Calculated properties

Compound & Symmetry & Theory & Bulk modulus B_0 [GPa] & lab value \\
\hline
Ba(O2)2 & R-3m & r2SCAN+rVV10 & 62 & - \\
PrRu4As12 & Im-3 & r²SCAN & 137 & - \\
ZrTeO4 & No. 14 & r²SCAN & 50 & - \\
rock-salt SrSe & Fm-3m & r2SCAN+rVV10 & 47 & bulk modulus = 45.2 GPa (powder) \\